Computed values

crystal & symmetry & theory & remark & V/N [Å^3/atom] & lab value \\
\hline
Fe2Co5Ni5 & C2/m & PET-OMat-S (machine-learned potential) & - & 11.0 & - \\
ordered Na0.5Li0.5VS2 & P-3m1, #164 & DFT (PBEsol) & - & 14.9 & - \\
Ag6Cu & Fmmm & PET-OMat-S (machine-learned potential) & - & 17.0 & - \\
Rb2PdH2 & I4/mmm, #139 & DFT (PBEsol) & - & 22.8 & - \\
Cd2TaN3 & C2/m, #12 & r2SCAN meta-GGA & - & 12.6 & - \\
Cu4Ge & P4/nbm, #125 & HSE06 hybrid DFT & - & 13.8 & - \\
YMn3Al4O12 & Im-3, #204 & HSE06 hybrid DFT & not the ground state & 9.2 & - \\
ScCuPb & P-62m, #189 & PET-OMat-S (machine-learned potential) & - & 20.3 & - \\
Hf8AlGa3S2 & P1 & DFT (PBEsol) & - & 18.5 & - \\
ScGaAl & Pnma, #62 & DFT (PBEsol) & - & 17.7 & - \\
Mg8Ni5PdCu2 & P2/m, #10 & EAM (force field) & - & 17.1 & - \\
CaPtAl2 & R3m, #160 & r2SCAN meta-GGA & - & 21.4 & - \\
Ag2Ga2SO3 & C2 & r2SCAN meta-GGA & - & 15.2 & - \\
TaNbAs2 & Pc & r2SCAN meta-GGA & - & 17.5 & - \\
Ta2AlC & R3m, #160 & r2SCAN meta-GGA & - & 14.3 & - \\
IrCu3 & P4/nmm & PET-OMat-S (machine-learned potential) & - & 12.6 & - \\
Sc4FeGa & C2/c, #15 & r2SCAN meta-GGA & - & 20.5 & - \\
ordered In0.6Ga0.4As0.8Sb0.2 & Cm, #8 & DFT (PBEsol) & - & 27.2 & - \\
Ca4Mg3 & R-3 & MEAM (force field) & - & 32.0 & - \\
Fe2PtCo6 & C2/m & EAM (force field) & - & 11.5 & - \\
BaSeAsPO8 & Cm, #8 & HSE06 hybrid DFT & - & 14.6 & - \\
Ba3In2As4 & C2/m, #12 & r2SCAN meta-GGA & - & 32.0 & - \\
UAs2 & P4/nmm, #129 & MACE-MPA-0 (machine-learned potential) & - & 21.2 & volume = 21.15 Å³/atom (diffraction) \\
In2AlGaS4 & C2 & WC & - & 23.2 & - \\